[PBE] trigonal Cd2HgS2Se (P3m1): V/N = 27.5 Å3/atom
[PBE0@PBE] wurtzite aluminum phosphide(11-20) slab, 3.9 Å slab: CBM depth below vacuum = 3.15 eV
[LDA] monoclinic Fe2Ni2S3TeTl2 (C2) (remark: not the ground state): net magnetic moment μ = 0.40 Bohr magnetons per atom
[PBE] Heusler ScCu2In (Fm-3m), (110) surface, 4.5 Å film (remark: doubtful: it includes the strain energy of another functional's geometry): surface energy σ = 1.24 J m-2
[GFN1-xTB (tight binding)] CSi5 (P3m1): V/N = 18.3 Å3/atom
[PET-MAD-S 1.6 (machine-learned potential)] TaMoS2Se2 (P3m1), neutral Se-on-Mo antisite, 24-atom cell, from the pure elements (remark: doubtful: it includes the strain energy of another functional's geometry): formation energy E_f = 5.56 eV
[HSE06@PBE] M'-yttrium tantalate (P2/c), neutral yttrium vacancy, periodic cell with 24 atoms: calculated largest gap near EF = 3.387 eV, calculated energy gap between occupied and unoccupied states = 0.954 eV, maximum spin magnetic moment on a single atom = 0.311 μB [measured: undoped YTaO4 (P2/c): band gap = 5.1 eV (powder, absorption edge and luminescence excitation)]
[HSE06@PBE] monoclinic HfSe4Zr (P21/m), freestanding sheet, 1-layer: ionization potential = 5.92 eV
[r2SCAN] tetragonal AuKNa2O (P4/mmm) (remark: doubtful: it includes the strain energy of another functional's geometry): energy of mixing ΔE_mix (reference states: K3AuO and Na3AuO, both in space group Pm-3m) = 28.93 meV atom⁻¹
[PBE+D3(BJ)] Ga5N4As (Cm): DOS within ~0.4 eV of EF = 0.052 states/eV per atom
[LDA] hexagonal bismuth tellurochloride (P63mc), freestanding sheet, 1-layer: calculated Eg^dir = 1.853 eV [measured: BiTeCl (P63mc): band gap = 0.77 eV (an absorption edge that doping may raise slightly, at 5 K, by infrared transmission, on thin flakes)]
[revTPSS] alpha-rhodium(III) oxide (remark: doubtful: it includes the strain energy of another functional's geometry): formation enthalpy = -0.66 eV/atom [measured: Rh2O3 (phase not stated): formation enthalpy = -383 kJ/mol (298 K)]